Computed values

AgMoHf2 [No. 123]
functional: DFT (r2SCAN)
crystallographic density Dx: 12.28 g/cm3
average nearest-neighbor distance: 2.872 angstrom
unit cell dimension a: 3.368 angstrom
unit-cell edge length c: 6.683 angstrom
⟨d⟩ from the Ag site to its 14 NNs: 3.149 angstrom

La3YLu2Sb3Bi3 [Cm]
functional: DFT (r2SCAN)
crystallographic density Dx: 7.815 g/cm3
average nearest-neighbor distance: 3.144 angstrom
unit cell dimension a: 7.845 angstrom
cell length b: 13.59 angstrom
unit-cell edge length c: 7.818 angstrom
conventional unit cell angle β: 109.5 deg

PtNbSi [No. 62]
functional: DFT (r2SCAN)
crystallographic density Dx: 11.52 g/cm3
average nearest-neighbor distance: 2.486 angstrom
unit cell dimension a: 6.464 angstrom
cell length b: 3.819 angstrom
unit-cell edge length c: 7.385 angstrom
⟨d⟩ from the Nb site to its 15 NNs: 2.979 angstrom
experimental value: a = 6.411, b = 3.817, c = 7.356 Å (diffraction, on the paper's own axes)

Ga3InS2Te4 [No. 1]
functional: DFT (r2SCAN)
crystallographic density Dx: 4.881 g/cm3
average nearest-neighbor distance: 2.419 angstrom
unit cell dimension a: 7.089 angstrom
cell length b: 7.110 angstrom
unit-cell edge length c: 8.044 angstrom
average In nearest-neighbor distance: 2.423 angstrom

CuPdO2 [No. 12]
functional: DFT (r2SCAN)
crystallographic density Dx: 6.558 g/cm3
average nearest-neighbor distance: 1.873 angstrom
unit cell dimension a: 11.85 angstrom
cell length b: 3.032 angstrom
unit-cell edge length c: 6.222 angstrom
conventional unit cell angle β: 113.7 deg

Ni5Nb [No. 65]
functional: DFT-PBEsol
crystallographic density Dx: 9.382 g/cm3
average nearest-neighbor distance: 2.487 angstrom
unit cell dimension a: 3.588 angstrom
cell length b: 10.57 angstrom
unit-cell edge length c: 3.605 angstrom
⟨d⟩ from the Nb site to its 12 NNs: 2.538 angstrom

Mg2Ba2As2O [No. 194]
functional: DFT (r2SCAN)
crystallographic density Dx: 4.645 g/cm3
average nearest-neighbor distance: 2.496 angstrom
unit cell dimension a: 4.545 angstrom
unit-cell edge length c: 19.55 angstrom
⟨d⟩ from the As site to its 3 NNs: 2.723 angstrom

RhRuZr2 [No. 225]
functional: DFT (r2SCAN)
crystallographic density Dx: 9.185 g/cm3
average nearest-neighbor distance: 2.831 angstrom
unit cell dimension a: 6.538 angstrom
⟨d⟩ from the Zr site to its 8 NNs: 2.831 angstrom